Calculated properties

With HSE06@PBE, we obtain for a (11-20)-oriented surface of WZ gallium(III) arsenide (8.0 Å thick film) a computed band gap of 2.0 eV. As measured, bulk GaAs (zincblende, F-43m) has a band gap of 1.42 eV (300 K, spectroscopic ellipsometry). With r2SCAN+rVV10, we obtain for CN<sub>3</sub>Ti<sub>4</sub> [Pm-3m] a density of states N(E) averaged over approximately E<sub>F</sub> ± 0.4 eV of 0.349 states/eV per atom, a Voigt–Reuss–Hill shear modulus of 222.2 GPa, an E<sub>VRH</sub> of 532.8 GPa, an excess enthalpy over a mechanical mixture of Fm-3m TiN and Fm-3m TiC of -29.17 meV per atom, a Poisson's ratio ν<sub>H</sub> in the Hill approximation of 0.199 and a longitudinal wave velocity of the polycrystalline aggregate of 10.54 km s⁻¹. With PBEsol, we obtain for a (100)-oriented surface of Cu<sub>2</sub>Sb<sub>2</sub>Sr [P4/nmm] (4.5 Å thick film) a surface energy σ of 0.7 J m-2. Calculations on Pb<sub>2</sub>SSe<sub>2</sub>Sn [P3m1] with PET-MAD-S 1.6 (machine-learned potential) yield a softest optical mode frequency at q = 0 (negative if unstable) of 18.79 cm⁻¹. With AM05, we obtain for a thin film exposing the (111) face of FeNi<sub>3</sub> (≈8-Å-thick layer) (remark: doubtful) a degree of spin polarisation around E<sub>F</sub> of -66.37 %. Calculations on CaCdF<sub>4</sub> [R-3m] with PBEsol yield a lattice constant a of 3.814 Å, a c of 18.77 Å, a crystal density of 4.813 g/cm³, an average nearest-neighbor distance ⟨d<sub>NN</sub>⟩ of 2.337 Å and a smallest interatomic separation of 2.335 Å. Calculations on a two-dimensional crystal of BiS<sub>3</sub>Sb [Cm] (2-layer) with PBE+D3(BJ) yield an average nearest-neighbor distance ⟨d<sub>NN</sub>⟩ of 2.570 Å, a thickness excluding van der Waals radii of 15.48 Å and a mean layer spacing of 8.887 Å. Calculations on a (311)-oriented surface of magnesium metal [Fm-3m] (6.8 Å thick film) with WC (remark: doubtful: it includes the strain energy of another functional's geometry) yield a surface energy σ of 0.8 J m-2. Measurements on Mg (P63/mmc) find a mean surface energy of 0.79 J/m². Calculations on Mo3Fe2CoB3 [Amm2] with PBE yield a density of states N(E) averaged over approximately E<sub>F</sub> ± 0.4 eV of 0.674 states/eV per atom, a degree of spin polarisation around E<sub>F</sub> of 4.01 % and a maximum spin magnetic moment on a single atom of 1.220 Bohr magnetons. Calculations on a Va<sub>In</sub> (q = 0) center (site 3 of 3) in ordered In<sub>0.75</sub>Ga<sub>0.25</sub>As [P1] (32 atoms per supercell, pure elements as reference) with SevenNet-0 (machine-learned potential) yield a defect formation enthalpy ΔH<sub>f</sub> of 1.8 eV. With PBEsol, we obtain for a (11-20)-oriented surface of ordered Cd<sub>0.8</sub>Hg<sub>0.2</sub>S<sub>0.2</sub>Se<sub>0.8</sub> [R3m] (8.6 Å thick film) a surface energy σ of 0.3 J m-2. Calculations on ordered In<sub>0.8</sub>Al<sub>0.1</sub>Ga<sub>0.1</sub>Sb [Cm] with MACE-MPA-0+D3(BJ) (machine-learned potential) yield a Voigt–Reuss–Hill shear modulus of 18.55 GPa, an E<sub>VRH</sub> of 49.15 GPa, an ω<sub>max</sub>(Γ) of the simulation cell of 304.9 cm⁻¹, an excess enthalpy over a mechanical mixture of Imm2 In<sub>4</sub>GaSb<sub>5</sub> and Imm2 In<sub>4</sub>AlSb<sub>5</sub> of -0.383 meV per atom, a Poisson's ratio ν<sub>H</sub> in the Hill approximation of 0.325 and a theoretical Vickers hardness (H<sub>v</sub>, empirical model) of 2.801 GPa. Calculations on zinc-blende mercuric selenide [F-43m] with AM05 yield a bulk modulus of 50 GPa. When it is measured, the bulk modulus is 53.8 GPa. With vdW-DF2, we obtain for a sheet of 2H-WS2 [P63/mmc] (1 layer) an electron effective mass of 0.35 m_0. Calculations on a neutral Mo vacancy (site 1 of 2) in MoN [P63/mmc] (32-atom cell) with LAK yield a density of states N(E) averaged over approximately E<sub>F</sub> ± 0.4 eV of 0.371 states/eV per atom. Calculations on a (100)-oriented surface of NiSnTi<sub>2</sub> [Ama2] (9.1 Å thick film) with r2SCAN yield an electronic density of states at the Fermi level N(E<sub>F</sub>) of 0.802 states/eV per atom. Calculations on a vanadium-on-Ti substitution in cubic perovskite strontium titanium oxide (x_V = 25%) with PBE yield a net spin magnetic moment per cell of 1 Bohr magnetons and a maximum spin magnetic moment on a single atom of 0.787 Bohr magnetons. With r2SCAN, we obtain for ordered Sn<sub>1.5</sub>Ge<sub>0.5</sub>C [P6<sub>3</sub>mc] a density of states N(E) averaged over approximately E<sub>F</sub> ± 0.4 eV of 0.193 states/eV per atom. With PBE, we obtain for a H<sub>i</sub> (q = 0) center in hexagonal yttrium(III) oxide [P-3m1] ((0001) biaxial strain ε = +1%, 30-atom cell, O-rich limit) a defect formation enthalpy ΔH<sub>f</sub> of 2.5 eV. With PBE, we obtain for a (0001)-oriented surface of corundum-type rhodium sesquioxide (9.4 Å thick film) a surface energy σ of 1.2 J m-2. With PBEsol, we obtain for a (110) film of TiZn (about 9 Å thick, with Ni for the outermost Zn) an average nearest-neighbor distance ⟨d<sub>NN</sub>⟩ of 2.513 Å, a thickness excluding van der Waals radii of 6.564 Å and a nearest-neighbor distance between a substituted site and the rest of the film of 2.373 Å. With r2SCAN, we obtain for CN<sub>3</sub>Nb<sub>2</sub>V<sub>2</sub> [Imm2] a density of states N(E) averaged over approximately E<sub>F</sub> ± 0.2 eV of 0.496 states/eV per atom. With PET-MAD-S 1.6+D3(BJ) (machine-learned potential), we obtain for a two-dimensional crystal of SSeSn [P3m1] (3-layer) a cleavage energy E<sub>cl</sub> of 0.3 J m-2. With PBE, we obtain for B4P3N [Pm-3m] a density of states N(E) averaged over approximately E<sub>F</sub> ± 0.4 eV of 0.297 states/eV per atom and an ω<sub>max</sub>(Γ) of the simulation cell of 524.3 cm⁻¹.